monoclinic In2GaAl3N6 (Cm), substitutional O on the N site (O_N) (next to 3 Al and 1 In), 1 of 18 replaced; PBEsol; a: 12.08 angstrom; b: 3.246 angstrom; cell length c: 7.722 angstrom; ⟨dNN⟩ (dopant site, 4-fold coordination): 2.040 angstrom; change in average atomic volume: 0.718 %
ordered PtSe1.75Te0.25, substitutional S on the Se site (S_Se) (site 4 of 7) in a sheet, 1 of 14 replaced; PBEsol; a: 3.751 angstrom; b: 6.496 angstrom; thickness between the outermost atoms: 7.753 angstrom; ⟨dNN⟩ (dopant site, 3-fold coordination): 2.406 angstrom; change in the in-plane area per atom: -0.708 %
SnGe4Si (P3m1), As substituting for Ge (site 7 of 8), 1 in 24; PBE; a: 4.167 angstrom; cell length c: 20.31 angstrom; ⟨dNN⟩ (dopant site, 4-fold coordination): 2.567 angstrom; change in average atomic volume: 0.946 %
orthorhombic VCoSi (Pnma); PBE; a: 5.959 angstrom; b: 3.551 angstrom; cell length c: 6.826 angstrom; crystal density: 6.344 g/cm3; mean nearest-neighbour (NN) spacing: 2.334 angstrom; shortest interatomic contact: 2.244 angstrom [measured: a = 5.954, b = 3.596, c = 6.856 Å (293 K, diffraction, on the paper's own axes)]